DFT results

We ran PBE+U on Fe1 O3 Tm1 [Pnma, orthorhombic] and found that its a is 5.604 Å, its lattice constant b is 7.670 Å and its unit-cell edge length c is 5.256 Å. As measured, it has a = 5.576, b = 7.584, c = 5.251 Å (diffraction, on the paper's own axes).

We ran revPBE on rock salt InTe and found that its a is 6.349 Å. Experiment gives it a = 6.18 Å (cubic rocksalt, 300 K, powder X-ray diffraction).

We ran r²SCAN on KPb2Cl5 [P21/c] (remark: it relaxed far from the starting structure) and found that its a is 8.863 Å, its lattice constant b is 7.992 Å, its unit-cell edge length c is 12.565 Å and its unit-cell angle β is 90.04 degrees.

We ran RPBE on witherite (BaCO3) and found that its a is 6.796 Å, its lattice constant b is 5.417 Å and its unit-cell edge length c is 9.042 Å. Experimentally, it has a = 6.434, b = 5.315, c = 8.904 Å (diffraction, on the paper's own axes).

When 413 MAX phase AlTi4N3 is calculated with LAK, the a is 2.999 Å and the unit-cell edge length c is 23.572 Å. Experiment gives AlTi4N3 (P63/mmc) a = 2.99, c = 23.38 Å (hexagonal, 298 K).

We ran BEEF-vdW on ordered GaSn0.5Ge0.5S3 [Fdd2, orthorhombic] and found that its a is 7.348 Å, its lattice constant b is 46.360 Å and its unit-cell edge length c is 12.029 Å. Experiment gives it a = 7.229, b = 45.366, c = 11.607 Å (298 K, diffraction, on the paper's own axes).

We ran RPBE on Cu12Sb4S13 [I-43m] and found that its a is 10.545 Å. Experimentally, Cu12Sb4S13 (I-43m) has a = 10.327 Å (tetrahedrite, 298 K, X-ray diffraction).

When MnAl2O4 spinel [Fd-3m, cubic] is calculated with rev-vdW-DF2, the a is 8.231 Å. In the lab, it shows a = 8.225 Å (spinel, 6% Mn on B site, X-ray diffraction).

When Ni1 Sc1 [Pm-3m, cubic] is calculated with r2SCAN+D3, the a is 3.127 Å. When Ni1 Sc1 (Pm-3m) is measured, a = 3.171 Å (CsCl type).

We ran GGA-PBEsol on Rb3Sb2Br9 [P-3m1] and found that its a is 7.759 Å and its unit-cell edge length c is 9.589 Å. Experimentally, it has a = 7.939, c = 9.718 Å (diffraction).

When SbSeI [Pnma] is calculated with OFR2, the a is 8.742 Å, the lattice constant b is 4.108 Å and the unit-cell edge length c is 10.549 Å. Experiment gives it a = 8.698, b = 4.127, c = 10.412 Å (diffraction, on the paper's own axes).

When rhombohedral KIO3 is calculated with HSEsol, the a is 6.204 Å and the unit-cell edge length c is 7.730 Å.

We ran OFR2 on N1 Nb1 [Fm-3m, cubic] and found that its a is 4.401 Å. Experiment gives it a = 4.42 Å (rock salt).

We ran r2SCAN0 on Pb [Fm-3m] and found that its a is 4.963 Å. As measured, Pb (Fm-3m) has a = 4.95 Å (cF4, 298 K).

When hexagonal P4O10 [R3c] is calculated with revPBE+D3, the a is 10.053 Å and the unit-cell edge length c is 13.663 Å. In experiments on it, a = 10.29, c = 13.35 Å.

When ThSi2 [P6/mmm] is calculated with AM05, the a is 4.086 Å and the unit-cell edge length c is 4.110 Å. In experiments on it, a = 4.136, c = 4.126 Å (hexagonal).

We ran PBE+D3 on Hf2InC MAX phase and found that its a is 3.298 Å and its unit-cell edge length c is 14.733 Å. Measurements on Hf2InC (P63/mmc) find a = 3.3, c = 14.73 Å (MAX phase).

When honeycomb Na2IrO3 is calculated with B3LYP, the a is 5.510 Å, the lattice constant b is 9.496 Å, the unit-cell edge length c is 5.628 Å and the unit-cell angle β is 109.44 degrees. When Na2IrO3 (C2/m) is measured, a = 5.43, b = 9.4, c = 5.61 Å (single crystal, single-crystal XRD, on the paper's own axes).

We ran B3LYP on skutterudite RhSb3 and found that its a is 9.429 Å. Measurements on it find a = 9.229 Å.

We ran HSE06+D3 on halite (NaCl) and found that its a is 5.518 Å. Measurements on it find a = 5.64 Å.

We ran PBE+D3 on pyrite FeS2 [Pa-3] and found that its a is 5.347 Å. As measured, it has a = 5.417 Å (pyrite).

We ran RPBE on B4 Be4 Na2 O11 [P1, triclinic] and found that its a is 8.978 Å, its lattice constant b is 13.115 Å, its unit-cell edge length c is 15.525 Å, its lattice angle α is 89.98 degrees, its unit-cell angle β is 89.97 degrees and its unit cell angle ∠(a, b) is 69.93 degrees.

We ran HSE06+D3 on Ba2 Cu3 Na1 S5 [C2/m, monoclinic] and found that its a is 16.245 Å, its lattice constant b is 5.415 Å, its unit-cell edge length c is 10.205 Å and its unit-cell angle β is 98.48 degrees.

When N1 Tb1 [Fm-3m, cubic] is calculated with GGA-PBE, the a is 4.947 Å. Experimentally, it has a = 4.933 Å (NaCl type).

When O18 Pb2 Se5 V3 [Pnma, orthorhombic] is calculated with PBE+U, the a is 17.505 Å, the lattice constant b is 10.870 Å and the unit-cell edge length c is 9.212 Å. When it is measured, a = 17.013, b = 10.71, c = 9.059 Å (293 K, diffraction, on the paper's own axes).

We ran HSEsol on Au1 La1 [Pnma, orthorhombic] and found that its a is 7.610 Å, its lattice constant b is 4.879 Å and its unit-cell edge length c is 5.798 Å. As measured, it has a = 7.605 Å (single crystal, 295 K, single-crystal X-ray diffraction, on the paper's own axes).

We ran rev-vdW-DF2 on cubic perovskite SrGeO3 and found that its a is 3.826 Å.

When Cd1 I6 Tl4 [P4/mnc, tetragonal] is calculated with r²SCAN, the a is 9.288 Å and the unit-cell edge length c is 9.836 Å. Measurements on it find a = 9.232, c = 9.601 Å (293 K, diffraction).

We ran r2SCANh on demicheleite-(I) (BiSI) and found that its a is 8.771 Å, its lattice constant b is 4.190 Å and its unit-cell edge length c is 10.655 Å. Measurements on it find a = 8.513, b = 4.176, c = 10.262 Å (powder X-ray diffraction, on the paper's own axes).

We ran r2SCAN+D4 on RbSc(SeO3)2 [P63mc] and found that its a is 5.614 Å and its unit-cell edge length c is 12.010 Å. Experimentally, it has a = 5.593, c = 12.233 Å (298 K, diffraction).

We ran r2SCANh on P2 S6 Zn2 [C2/m, monoclinic] and found that its a is 5.968 Å, its lattice constant b is 10.339 Å, its unit-cell edge length c is 7.008 Å and its unit-cell angle β is 106.37 degrees. When it is measured, a = 5.97 Å (on the paper's own axes).

We ran r2SCAN+D3 on D019 Mn3Ge and found that its a is 5.309 Å and its unit-cell edge length c is 4.376 Å. When it is measured, a = 5.36, c = 4.32 Å (hexagonal DO19).